tetragonal BaMoO4 (I41/a), using the PbMoO4 cell parameters by GGA-PBEsol => theoretical band gap 4.00 eV; vs observed: unstrained BaMoO4 (I41/a): band gap 4.43 eV (Urbach fit of absorption edge)
rhombohedral Sr2PtAl (R3m), ε_[11-20] = +1%, uniaxial by HSE => theoretical band gap 0.00 eV